Computed values

cadmium zinc sulfide Cd2ZnS3 (space group No. 44) | r²SCAN+rVV10 | density: 4.66 g cm⁻³ | E_compound − E_competing phases: 11 meV atom⁻¹ | crystal binding energy relative to isolated atoms: 3.10 eV/atom
C2N3Sc8 (space group No. 12), (0 0 1) surface | r2SCAN | surface energy: 1.8 J m⁻²
chromium titanium telluride Cr2TiTe4 (space group No. 12) | r2SCAN | rigidity modulus: 34 GPa | E-modulus: 85 GPa
AsCuTe (space group No. 62) | r²SCAN, with a core hole | mean EB(Te 3d5/2) with the core hole included: 572.93 eV | span of 3d5/2 XPS binding energies over all tellurium sites: 0.00 eV
Pa-Pd-In compound PaPd9In2 (space group No. 123) | r2SCAN | density: 11.88 g cm⁻³ | E_compound − E_competing phases: -6 meV atom⁻¹ | crystal binding energy relative to isolated atoms: 4.64 eV/atom | N(EF): 0.23 per eV per atom
Al3BaN20OSi9Sm5 (space group No. 1) | HSE06 (remark: without LO-TO splitting) | top zone-centre optical mode: 993 1/cm
tetragonal CaO3Ti perovskite | r2SCAN | magnetic moment: 0.0 μB/atom
nickel gallium silicide Ni6GaSi (space group No. 123) | r²SCAN+DMFT at 600 K with a fixed double counting (remark: with mostly assumed scattering) | κel (DMFT, PM phase, T = 600 K): 28.5 W m-1 K-1
scandium zirconium nitride ScZrN2 (space group No. 166) | r²SCAN, with independent particles | extinction coefficient κ of the film at a wavelength of 193 nm: 1.39 | thin-film refractive index (n) at λ = 193 nm: 2.64 | thickness giving an optical density (OD) of 3 at a wavelength of 193 nm: 74 nm
AuCu3-type In3Y | linear response in r²SCAN | electron-phonon coupling constant λ (r2SCAN): 0.51
manganese cobalt arsenide Mn5Co6As (space group No. 65) | r2SCAN | rigidity modulus: 115 GPa | E-modulus: 290 GPa
alpha-F3Fe | r²SCAN+rVV10 | atomic volume: 12 A^3/atom [measured: volume 12.98 Å³/atom (diffraction)]